First-principles data

With WC, we obtain for Bi2O6SrTi [P4/mmm] a density of states within about 0.2 eV of the Fermi level of 0.602 states/eV per atom, a spin polarisation near the Fermi level of 74.69 % and a largest spin moment on one atom of 1.903 μB.
Calculations on AuMgTa2 [Pmmm] with DFT (PBE) yield a density of states within about 0.2 eV of the Fermi level of 0.929 states/eV per atom and a mean Fermi velocity of 3.338 10⁵ m/s.
Calculations on PbSiSn2 [R3m] (+1% uniaxial strain along [0001]) with r2SCAN+D3(BJ) yield a density of states within about 0.2 eV of the Fermi level of 0.095 states/eV per atom.
Calculations on Al3CoTaTi [Amm2] with vdW-DF-cx yield a density of states within about 0.2 eV of the Fermi level of 0.452 states/eV per atom.
With PBEsol+D3(BJ), we obtain for MgCuBiBr [P4/mmm] a density of states within about 0.2 eV of the Fermi level of 0.552 states/eV per atom and a mean Fermi velocity of 4.788 10⁵ m/s.
Calculations on PdNiGeSi [Pmc21] (+2.4% uniaxial strain along [100], other dimensions held) with DFT-LDA yield a density of states within about 0.2 eV of the Fermi level of 0.248 states/eV per atom, an energy relative to the unstrained cell of 5.197 meV/atom and a uniaxial stress, positive in tension of 5.027 GPa.
Calculations on CoFeNi2 [I-4m2] with DFT (PBEsol) yield a density of states within about 0.2 eV of the Fermi level of 1.067 states/eV per atom, a mean Fermi velocity of 2.499 10⁵ m/s, a spin polarisation near the Fermi level of -67.57 % and a largest spin moment on one atom of 2.651 μB.
With DFT-LDA, we obtain for GeMoSi3Zr [Amm2] (-0.75% uniaxial strain along [100]) a density of states within about 0.2 eV of the Fermi level of 0.401 states/eV per atom.
Calculations on Ni3Pd2PtSi3 [Pm] (-2% biaxial strain in the (001) plane) with DFT (PBEsol) yield a density of states within about 0.2 eV of the Fermi level of 0.219 states/eV per atom.
With DFT (PBEsol), we obtain for LaNi2P2 [I4/mmm] (+2% uniaxial strain along [110], other dimensions held) a density of states within about 0.2 eV of the Fermi level of 0.397 states/eV per atom.
With DFT (PBE), we obtain for α-tungsten diphosphide (+0.5% biaxial strain in the (010) plane) a density of states within about 0.2 eV of the Fermi level of 0.270 states/eV per atom.
Calculations on GePd2Pt4Si2 [Immm] (+3% uniaxial strain along [010]) with DFT (PBE) yield a density of states within about 0.2 eV of the Fermi level of 0.337 states/eV per atom, an energy relative to the unstrained cell of 4.965 meV/atom and a uniaxial stress, positive in tension of 3.201 GPa.
Calculations on ZrTaGe2 [Pmm2] (at 5 GPa) with DFT (PBEsol) yield a density of states within about 0.2 eV of the Fermi level of 0.463 states/eV per atom.
Calculations on C3GeSnTi3 [P3m1] (on the lattice of GeNb3C3Sn) with rev-vdW-DF2 yield a density of states within about 0.2 eV of the Fermi level of 0.406 states/eV per atom.
Calculations on Br3Cl3K2Mo [R3m] (-2.25% uniaxial strain along [0001], other dimensions held) with DFT (PBE) yield a density of states within about 0.2 eV of the Fermi level of 0.601 states/eV per atom, a spin polarisation near the Fermi level of 100 %, a largest spin moment on one atom of 1.629 μB, an energy relative to the unstrained cell of 1.717 meV/atom and a uniaxial stress, positive in tension of -0.558 GPa.
Calculations on γ′-AlPt3 with r2SCAN meta-GGA yield a density of states within about 0.2 eV of the Fermi level of 0.652 states/eV per atom and a mean Fermi velocity of 3.983 10⁵ m/s.
With DFT (PBEsol), we obtain for AlCu [P21/m] (+1% biaxial strain in the (010) plane) a density of states within about 0.2 eV of the Fermi level of 0.216 states/eV per atom and a mean in-plane stress, positive in tension of 1.824 GPa.
Calculations on CoFeNiPt [Pmmm] with DFT (PBE) yield a density of states within about 0.2 eV of the Fermi level of 0.675 states/eV per atom, a mean Fermi velocity of 3.701 10⁵ m/s, a spin polarisation near the Fermi level of -43.43 % and a largest spin moment on one atom of 2.875 μB.
Calculations on B2 MnNi with DFT (PBEsol) yield a density of states within about 0.2 eV of the Fermi level of 0.765 states/eV per atom, a mean Fermi velocity of 3.556 10⁵ m/s, a spin polarisation near the Fermi level of -64.09 %, a largest spin moment on one atom of 3.418 μB, a Drude plasma energy (mean over directions) of 5.586 eV and a resistivity times mean free path, ρλ (mean over directions) of 7.678 10⁻¹⁶ Ω m².
With PBE+D3(BJ), we obtain for BiTe [P63/mmc] a density of states within about 0.2 eV of the Fermi level of 0.819 states/eV per atom, a mean Fermi velocity of 4.732 10⁵ m/s and an energy relative to the P-3m1 structure of 374.8 meV/atom.
Calculations on Al3Co3TaTi [Pmm2] (at 4.5 GPa) with DFT (PBEsol) yield a density of states within about 0.2 eV of the Fermi level of 0.899 states/eV per atom.
Calculations on CoHgPb4 [I422] with DFT (PBEsol) yield a density of states within about 0.2 eV of the Fermi level of 0.867 states/eV per atom, a spin polarisation near the Fermi level of -49.51 % and a largest spin moment on one atom of 1.194 μB.
In the lab, GdN (Fm-3m) shows an ordered moment of 7 μB (film, 79.4 nm, for Gd, SQUID saturation magnetisation). Calculations on rock-salt gadolinium(III) nitride (at 12 GPa) with r2SCAN meta-GGA yield a density of states within about 0.2 eV of the Fermi level of 0.036 states/eV per atom, a spin polarisation near the Fermi level of 98.54 % and a largest spin moment on one atom of 6.790 μB.
Calculations on CNTaW [P4/mmm] with rSCAN yield a density of states within about 0.2 eV of the Fermi level of 0.487 states/eV per atom and a mean Fermi velocity of 6.710 10⁵ m/s.
With DFT-LDA, we obtain for CuO4Y2 [I4/mmm] (at 4 GPa) (remark: doubtful) a density of states within about 0.2 eV of the Fermi level of 0.097 states/eV per atom.
With BLYP, we obtain for NNbTa [P31m] a density of states within about 0.2 eV of the Fermi level of 0.374 states/eV per atom.
With DFT-LDA, we obtain for CaMg2Pb [P4/mmm] (on the lattice of SrMg2Pb) a density of states within about 0.2 eV of the Fermi level of 0.504 states/eV per atom and a mean Fermi velocity of 6.613 10⁵ m/s.
Calculations on GePd3Si2Ti3 [P-62m] with DFT-LDA yield a density of states within about 0.2 eV of the Fermi level of 0.530 states/eV per atom.
Calculations on carborundum [P63/mmc] with optB86b-vdW yield a density of states within about 0.2 eV of the Fermi level of 0.105 states/eV per atom.
With DFT (PBEsol), we obtain for Co2NiSn [F-43m] a density of states within about 0.2 eV of the Fermi level of 1.579 states/eV per atom, a mean Fermi velocity of 1.758 10⁵ m/s, a spin polarisation near the Fermi level of -68.84 % and a largest spin moment on one atom of 1.476 μB.
Calculations on Mn2CoGaN [P4/mmm] (+4.5% shear strain between [100] and [001]) with DFT (PBE) yield a density of states within about 0.2 eV of the Fermi level of 0.858 states/eV per atom, a spin polarisation near the Fermi level of 4.28 %, a largest spin moment on one atom of 1.423 μB, an energy relative to the unstrained cell of 5.496 meV/atom and a shear stress of 3.555 GPa.
With DFT-LDA, we obtain for NbS4Sn [P-6m2] a density of states within about 0.2 eV of the Fermi level of 0.527 states/eV per atom.